HfP$_2$O$_6$F$_2$ (space group P$\bar{3}$m1) was studied in DD-RSH-CAM, where its calculated smallest direct gap equals 9.358 eV. PbHg$_3$TeSe$_3$ (space group Cm) was studied in PBEsol, where its calculated smallest direct gap equals 0.528 eV. Within LAK, gallium antimonate (GaSbO$_4$) (space group C2/m) (+2.25% shear deformation between [010] and [001]) is found to have a calculated smallest direct gap of 2.527 eV. Within r²SCAN, RbScI4O12 (space group C2) is found to have a calculated smallest direct gap of 3.966 eV. NaCdF$_3$ (space group Pm$\bar{3}$m) was studied in evGW0@r2SCAN, where its calculated smallest direct gap equals 8.446 eV and its median energy of the optical transitions equals 16.27 eV. Within MN15, C$_9$H$_4$Cl$_3$IO (space group P$\bar{1}$) (under 1.5 GPa pressure) is found to have a calculated smallest direct gap of 6.085 eV. PbMg3SrN4 (space group Cm, #8) was studied in LAK, where its calculated smallest direct gap equals 0.886 eV. Within HSE06, wurtzite indium(III) arsenide (space group P6$_3$mc) (-0.8% (10$\bar{1}$0) biaxial strain) is found to have a calculated smallest direct gap of 0.512 eV, an energy relative to the unstrained cell of 1.741 meV/atom and a mean in-plane stress, positive in tension of -0.925 GPa. In the lab, InAs (wurtzite, P63mc) shows a band gap of 0.48 eV (nanostructure, 10 K, polarized photocurrent spectroscopy). Within HSE06, Sr2SO (space group Pmma) is found to have a calculated smallest direct gap of 2.350 eV. Within GW (G₀W₀@r2SCAN), SnGe5SeTe5 (space group Pm) is found to have a calculated smallest direct gap of 0.658 eV. RbMgBiCl$_6$ (space group P312) (under 3 GPa pressure) was studied in DD-RSH-CAM, where its calculated smallest direct gap equals 6.310 eV and its median energy of the optical transitions equals 11.57 eV. Within HSE06@PBE, Zn$_2$SSe (space group Cm) (uniaxially strained by +1% along [100]) is found to have a calculated smallest direct gap of 2.666 eV. A sheet of In2SeS was studied in LDA+SOC, where its calculated smallest direct gap equals 1.508 eV. Within GW (G₀W₀@HSE06), PbZrO3 (space group Amm2) (+3% shear strain between [100] and [010]) is found to have a calculated smallest direct gap of 4.279 eV. Within HSE06, Mg$_2$AsP$_7$ (space group P1) (ε = -3% along [001], all other strain components zero) is found to have a calculated smallest direct gap of 1.089 eV, an energy relative to the unstrained cell of 8.287 meV/atom and a uniaxial stress, positive in tension of -4.468 GPa. Within SOGGA, As$_4$SO$_7$ (space group P$\bar{1}$) (under 1.5 GPa pressure) is found to have a calculated smallest direct gap of 2.794 eV.